Crystal & Space group & Case & lab value & Functional & Result \\
\hline
TaNi3 & Fm-3m & - & - & DFT (PBEsol) & density of states N(E) averaged over approximately E$_F$ ± 0.2 eV 1.112 states/eV per atom; mean Fermi speed 2.605 10⁵ m/s \\
SnSi$_3$O$_8$ & Immm, No. 71 & - & - & rigid-ion Morse (force field) & cell volume per atom 9.3 Å³ per atom \\
MoW$_3$S$_3$Se$_5$ & Cm, No. 8 & -0.8% biaxial strain in the (100) plane & - & PBE+D3(BJ) & first-shell S bond distance (max.) 2.413 Å; out-of-plane strain ε$_⊥$ for the (100) orientation 0.304 % \\
Pd$_2$LaSi$_3$ & P6/mmm, No. 191 & - & - & PET-OMat-S (machine-learned potential) & cell volume per atom 17.5 Å³ per atom \\
Si$_2$CGe & P6$_3$mc, No. 186 & - & - & PBE+D3(BJ) & heat of formation 0.35 eV per atom \\
SiSn & F$\bar{4}$3m, No. 216 & - & - & r2SCAN meta-GGA & cell volume per atom 27.2 Å³ per atom \\
TiOCl & - & isolated sheet, +2.4% biaxial strain in its plane & - & DFT (PBE) & workfunction 5.15 eV \\
Co$_4$NbTa & P$\bar{6}$m2, No. 187 & no spin & - & DFT (PBEsol) & lattice parameter a 4.694 Å; c 7.658 Å; calculated density 11.58 g/cm3; average nearest-neighbor distance ⟨d$_{NN}$⟩ 2.471 Å \\
Zn$_2$Li$_3$SbO$_6$ & C2/m, No. 12 & - & - & DFT-LDA & lattice parameter a 5.196 Å; lattice constant b 8.956 Å; c 5.099 Å; calculated density 5.510 g/cm3; average nearest-neighbor distance ⟨d$_{NN}$⟩ 2.038 Å; β (conventional cell) 110.2 degrees \\
elpasolite Cs2LiYCl6 & Fm-3m & -1.6% uniaxial strain along [001] & unstrained Cs2LiYCl6 (Fm-3m): band gap 7.5 eV (estimate from optical spectroscopy) & DFT (PBE) & theoretical band gap E$_g$ 4.93 eV \\
Co$_2$Li$_9$Ca & P6/mmm, No. 191 & - & - & DFT (PBEsol) & density of states N(E) averaged over approximately E$_F$ ± 0.4 eV 0.727 states/eV per atom; spin polarization ratio near the Fermi energy -38.89 %; maximum local spin moment 1.431 μ_B \\
Zn$_2$FePd & P4/mmm, No. 123 & - & - & DFT (PBE) & minimum optical phonon frequency ω$_{min}$ at the Γ point (imaginary modes negative) 114.3 1/cm \\
Tl3SbTe3 & R3m & +3% shear strain between [1-100] and [0001] & - & PW91 & hole effective mass m$_h$* harmonically averaged over directions 0.486 m_0 \\
In$_4$CN$_3$ & Pm$\bar{3}$m, No. 221 & on the lattice of Zr4CN3 & - & DFT (PBEsol) & Poisson's ratio ν$_H$ in the Hill approximation 0.284; isotropic aggregate V$_P$ 6.494 km/s; aggregate shear-wave velocity V$_S$ 3.567 km/s; θ$_D$ from elastic constants 516.6 K \\
ZrSiC$_2$ & P6$_3$mc, No. 186 & +2.4% biaxial strain in the (0001) plane & - & DFT (PBE) & effective mass of electrons 0.53 m_0 \\
In$_2$AsSb & R3m, No. 160 & +2% uniaxial strain along [1-100], other dimensions held & - & DFT (PBE) & strain energy 2.742 meV/atom; uniaxial normal stress (compression negative) 1.346 GPa \\
In$_4$P$_2$NSb & Cm, No. 8 & - & - & DFT (PBEsol) & heat of formation -0.01 eV per atom \\
ZrSi & F$\bar{4}$3m, No. 216 & at 12 GPa & ZrSi (Pnma) at ambient pressure: density 5.6 g/cm³ & DFT (PBEsol) & lattice parameter a 5.723 Å; calculated density 4.227 g/cm3; average nearest-neighbor distance ⟨d$_{NN}$⟩ 2.478 Å \\
CdHgSe$_2$ & P3m1, No. 156 & - & - & DFT (PBEsol) & G$_{VRH}$ 14.11 GPa; Hill Young's modulus E$_H$ 38.78 GPa; elastic constant C$_{11}$ 71.63 GPa; elastic constant C$_{12}$ 45.18 GPa; elastic constant C$_{13}$ 36.92 GPa; elastic constant C$_{33}$ 81.31 GPa \\
Tl$_3$Hf$_4$ & P6/mmm, No. 191 & - & - & PET-OMat-S (machine-learned potential) & K$_0$ 99 GPa \\
ScHS$_2$ & Cmc2$_1$, No. 36 & - & - & PBE+D3(BJ) & heat of formation -1.33 eV per atom \\
alpha-Si$_3$N$_4$ & - & -0.5% biaxial strain in the (11-20) plane & Si3N4 (amorphous): electron mass 0.5 m_e (film, approximate value) & GFN1-xTB (tight binding) & effective mass of electrons 0.87 m_0 \\
Ge$_5$Si$_3$C$_2$ & R3m, No. 160 & - & - & MACE-MPA-0 (machine-learned potential) & cell volume per atom 17.7 Å³ per atom \\
MoZr$_2$HfO$_8$ & Pmm2, No. 25 & - & - & DFT (PBEsol) & cell volume per atom 10.6 Å³ per atom \\
Zr$_3$HfBa$_4$O$_{12}$ & Im$\bar{3}$m, No. 229 & +1% biaxial strain in the (001) plane & - & DFT-LDA & effective mass of electrons 0.47 m_0 \\
Ti2CN & P4/mmm & at 6 GPa & - & GFN1-xTB (tight binding) & cell volume per atom 9.3 Å³ per atom \\
In$_4$As$_3$Sb & Cm, No. 8 & - & - & DFT (PBEsol) & lattice parameter a 16.25 Å; lattice constant b 4.377 Å; c 7.571 Å; calculated density 5.615 g/cm3; average nearest-neighbor distance ⟨d$_{NN}$⟩ 2.661 Å; β (conventional cell) 117.7 degrees \\
corundum-type Ga$_2$O$_3$ & - & -1% biaxial strain in the (0001) plane & unstrained Ga2O3 (C2/m): volume 10.44 Å³/atom (273 K, diffraction) & GFN1-xTB (tight binding) & cell volume per atom 10.3 Å³ per atom \\
Y2ScAlN4 & R-3m & - & - & DFT (PBE) & minimum optical phonon frequency ω$_{min}$ at the Γ point (imaginary modes negative) 99.17 1/cm; average high-frequency dielectric constant 9.861 \\
Fe$_2$W$_4$B & Fd$\bar{3}$m, No. 227 & - & - & DFT (PBE) & heat of formation -0.02 eV per atom \\
antifluorite Rb$_2$Te & - & - & - & DFT (PBEsol) & K$_0$ 13 GPa \\
CuF$_2$ & Pbca, No. 61 & -0.5% uniaxial strain along [100] & unstrained CuF2 (P21/c): density 4.85 g/cm³ & r2SCAN+D3(BJ) & lattice parameter a 4.641 Å; lattice constant b 5.059 Å; c 5.504 Å; calculated density 5.219 g/cm3; average nearest-neighbor distance ⟨d$_{NN}$⟩ 1.900 Å; minimum first-shell coordination distance d$_{min}$ of F 1.900 Å \\